Q: What does LDA (VWN) give for N substituting for O (site 4 of 4) in SnSi3O8 (P2/m) (12.5% N)?
A: The total magnetization of the cell is 1 Bohr magnetons and the maximum atom-resolved spin moment is 0.546 Bohr magnetons.

Task: estimate the PBE0@PBE result for rock-salt AlN.
Answer: calculated E_g^dir 7.771 eV
In experiments on AlN (F-43m), the smallest direct gap is 5.93 eV (film, spectroscopic ellipsometry).